Simulation summary

Zn4Bi2S (P4/mmm) by PBE -> density of electronic states g(E) within roughly 0.2 eV on either side of the Fermi level 0.393 states/eV per atom
hafnium nitride (HfN) (Fm-3m), keeping the TiN lattice by PET-OMat-S (machine-learned potential) -> bulk modulus K 609 GPa; vs experiment: unstrained HfN (rock salt, Fm-3m): bulk modulus = 306 GPa (from single-crystal elastic constants)
Hf2ZrSnO8 (C2/m) by PBEsol -> heat of formation -3.06 eV/atom
Ta3VO10 (Pm) by LDA -> lowest zone-center optical phonon frequency (negative if imaginary) -246.9 1/cm
PbSnSTe (Pmm2), -1% (001) biaxial strain by SevenNet-l3i5 (machine-learned potential) -> V/N 31.4 Å3/atom
24R-SiC (R3m), +0.8% biaxial strain in the (10-10) plane by PBE -> V/N 10.6 Å3/atom; vs experiment: unstrained SiC (24-layer polytype, R3m): volume = 10.37 Å³/atom (diffraction)
LiFe2Ni3O8 (R3m) by r2SCAN -> magnetization M 0.21 μ_B/atom
B13P2 (R-3m), under 8 GPa by PET-OMAD-S (machine-learned potential) -> V/N 8.5 Å3/atom
CdSnPSb (R3m) by r2SCAN (remark: doubtful: the gap is so narrow that the bands may be inverted) -> electron effective mass m* 0.04 mₑ
LiPb2O6I (Fm-3m) by PBE -> electron effective mass m* 0.87 mₑ
TiTaRu2 (Fm-3m) by PBEsol -> VRH Poisson's ratio 0.357, polycrystalline longitudinal elastic wave velocity v_l 5.481 km/s, polycrystalline transverse sound velocity 2.582 km/s, Debye temperature from elastic constants 352.2 K
In2AlN3 (Imm2), -3.6% uniaxial strain along [001] by PBEsol (remark: without LO-TO splitting) -> highest optical phonon frequency at Γ 675 1/cm
ordered NbAs0.5P0.5 (Imm2), -2.25% (001) biaxial strain by PBE -> V/N 16.6 Å3/atom
Ag6CSe (P-6m2) by LAK -> density of electronic states g(E) within roughly 0.2 eV on either side of the Fermi level 0.228 states/eV per atom
wurtzite beryllium oxide, sheared by +2.25% between the [0001] and [11-20] axes by Tersoff (force field) -> energy difference ΔE with respect to the unstrained lattice 1.915 meV per atom, shear stress σ_s 3.664 GPa
Hf3NbO8 (Pmm2), under uniaxial strain of -2.25% in the [001] direction, other dimensions fixed by PBE -> energy difference ΔE with respect to the unstrained lattice 5.260 meV per atom, longitudinal stress in uniaxial tension (+) or compression (−) -6.560 GPa
Mg4VN4 (P-43m) by LAK -> density of electronic states g(E) within roughly 0.2 eV on either side of the Fermi level 0.316 states/eV per atom, spin polarisation near the Fermi level 100 %, max. atomic spin moment m_s 1.126 μB
TiNbCo6 (P4/mmm), -0.75% (001) biaxial strain by PBEsol -> density of electronic states g(E) within roughly 0.2 eV on either side of the Fermi level 1.117 states/eV per atom, energy difference ΔE with respect to the unstrained lattice 1.513 meV per atom, average in-plane normal stress (+ tensile, − compressive) -2.673 GPa
TaWS2Se2 (P3m1), +0.75% uniaxial strain along [11-20] by optB88-vdW -> theoretical band gap 0.00 eV
GeSi3O8 (C2/m), +2.25% biaxial strain in the (010) plane, other dimensions held by GW (G₀W₀@PBE) -> theoretical E_g (direct) 5.623 eV
AlBNP (P-6m2), under 1 GPa by PET-OMat-S+D3(BJ) (machine-learned potential) -> V/N 14.4 Å3/atom
thallium(I) sulfide (Tl2S), sheet by WC -> theoretical E_g (direct) 1.450 eV
Zr3GeO8 (I-42m), -1.6% biaxial strain in the (001) plane by rigid-ion Morse (force field) -> energy difference ΔE with respect to the unstrained lattice 11.44 meV per atom, average in-plane normal stress (+ tensile, − compressive) -10.64 GPa
KLaRu2O6 (Amm2), +1.5% biaxial strain in the (001) plane by rev-vdW-DF2 -> energy difference ΔE with respect to the unstrained lattice 6.026 meV per atom, average in-plane normal stress (+ tensile, − compressive) 5.016 GPa